First-principles data

When the (010) surface of Mg2CdS2Se in Cmc21 (3.6 Å film) is calculated with MS0, the ionization potential is 6.4 eV.
When rhombohedral MoCu5 in R32 is calculated with DFT (PBEsol), the volume is 12 Å³ per atom.
When orthorhombic Cu2GeSe3 in Cmc2_1 is calculated with HISS, the computed smallest direct gap is 1.318 eV. As measured, Cu2GeSe3 (Imm2) has a band gap of 0.78 eV.
We ran SOGGA on ScHf2NiCu2Al3 in Amm2 and found that its density of states within about 0.2 eV of the Fermi level is 0.642 states/eV per atom.